DFT results

When Mg2CrN3 (space group No. 15) is calculated with AM05, the magnetic moment is 0.17 μ_B/atom. We ran mBEEF on DyCuOSe (space group P4/nmm) (-1.5% biaxial strain in the (100) plane) and found that its magnetic moment is 1.24 μ_B/atom. When MnFe2SiGe (space group No. 10) is calculated with r2SCAN, the magnetic moment is 1.47 μ_B/atom. When Ba2Fe2O7 (space group No. 227) (in the Ba2Ru2O7 lattice) is calculated with r2SCAN (remark: doubtful: the cells may be in different spin or electronic states, so their differences needn't come from the stated change), the magnetic moment is 0.55 μ_B/atom. We ran rev-vdW-DF2 on Zn2CrS4 (space group No. 1) (remark: not the ground state) and found that its magnetic moment is 0.14 μ_B/atom. We ran v2-sregTM on NbW2Mo3Co7 (space group R3m) and found that its magnetic moment is 0.21 μ_B/atom. We ran MVS on ordered CrSeCl0.5I0.5 (space group No. 25) (+2% biaxial strain parallel to (001)) and found that its magnetic moment is 1.00 μ_B/atom. When Cu2FeAl (space group No. 225) is calculated with WC (remark: not the ground state), the magnetic moment is 0.65 μ_B/atom. We ran HSE12s on MgV2O4 (space group No. 63) (ferromagnetic) and found that its magnetic moment is 0.57 μ_B/atom. When Fe2Co5 (space group No. 166) is calculated with PBEsol, the magnetic moment is 1.66 μ_B/atom. When CoAu2AgIn2 (space group No. 160) (in the PdAu2AgIn2 lattice) is calculated with PBEsol, the magnetic moment is 0.25 μ_B/atom. We ran r2SCAN on PdCoNi4 (space group No. 47) and found that its magnetic moment is 0.86 μ_B/atom. When Cu2CrBr6 (space group No. 146) is calculated with HSE06, the magnetic moment is 0.22 μ_B/atom. We ran TASK on L12 TiCo3 (space group No. 221) (remark: doubtful) and found that its magnetic moment is 0.70 μ_B/atom. When UCuP2 (space group I4/mmm) (+4.5% biaxial strain in the (001) plane, other dimensions held) is calculated with AM05, the magnetic moment is 0.42 μ_B/atom. When UCuP2 (I4/mmm) is measured, the net moment is 0.245 μB/atom (by magnetic measurements, on a single crystal). We ran r2SCAN on Zr3CrAl2C2 (space group No. 164) (in the Zr3NbAl2C2 lattice) and found that its magnetic moment is 0.17 μ_B/atom. We ran PBEsol on Fe3Ir (space group No. 123) (+1.2% biaxial strain parallel to (001)) and found that its magnetic moment is 2.20 μ_B/atom. When C6H18Cr2N12 (space group No. 148) (under uniaxial strain of +1.6% in the [1-100] direction) is calculated with rVV10, the magnetic moment is 0.16 μ_B/atom. We ran LDA (VWN) on Fe2RuNi2Cu (space group No. 5) (uud state) and found that its magnetic moment is 0.24 μ_B/atom. We ran r2SCAN+rVV10 on Sr2NiSeO6 (space group No. 87) (remark: not the ground state) and found that its magnetic moment is 0.20 μ_B/atom. We ran r2SCAN on Fe2Ni12InGa (space group I4/mmm) and found that its magnetic moment is 0.78 μ_B/atom. We ran LDA on Fe5Pb (space group No. 164) and found that its magnetic moment is 1.94 μ_B/atom. When PtV2Se6 (space group No. 12) (ferromagnetic) is calculated with OFR2, the magnetic moment is 0.25 μ_B/atom. We ran r2SCAN on YMnFeGe2 (space group No. 119) (+0.75% biaxial strain parallel to (001)) and found that its magnetic moment is 1.20 μ_B/atom.